When In2Si2O7 (space group C2/m) (at 3 GPa) is calculated with DFT-HSE06, the cell parameter a is 6.601 Å, the b-axis length is 8.580 Å, the lattice parameter c is 4.688 Å, the ρ is 5.101 g/cm^3, the average nearest-neighbour interatomic distance is 1.707 Å and the In-site bond length averaged over the 6 nearest neighbours is 2.161 Å. Experiment gives In2Si2O7 (C2/m) a = 6.626, b = 8.604, c = 4.707 Å (single crystal, 300 K, single-crystal X-ray diffraction, on the paper's own axes). Experiment gives In2Si2O7 (C2/m) at ambient pressure a density of 5112 kg/m³.
When SiC (space group P-4m2, #115) (ε_biax = -1% in the (001) plane) is calculated with DFT-r2SCAN, the cell parameter a is 2.897 Å, the lattice parameter c is 9.942 Å, the ρ is 3.193 g/cm^3, the average nearest-neighbour interatomic distance is 1.792 Å, the shortest C nearest-neighbour distance is 1.694 Å and the d_max from C to its first coordination shell is 1.858 Å. When unstrained SiC (phase not stated) is measured, the density is 3.2 g/cm³ (fibre).
We ran DFT-r2SCAN on SnGe2SeTe2 (space group P-3m1) (+1% biaxial strain in the (11-20) plane) and found that its cell parameter a is 4.252 Å, its lattice parameter c is 10.50 Å, its ρ is 6.090 g/cm^3, its average nearest-neighbour interatomic distance is 2.956 Å, its shortest Te nearest-neighbour distance is 2.992 Å and its d_max from Te to its first coordination shell is 3.168 Å.
When γ-CsPbI3 is calculated with DFT-r2SCAN, the cell parameter a is 10.68 Å, the b-axis length is 4.849 Å, the lattice parameter c is 18.02 Å, the ρ is 5.133 g/cm^3, the average nearest-neighbour interatomic distance is 3.337 Å and the min. NN distance for Pb is 3.096 Å. Experiment gives it a = 10.45, b = 4.796, c = 17.76 Å (295 K, diffraction, on the paper's own axes).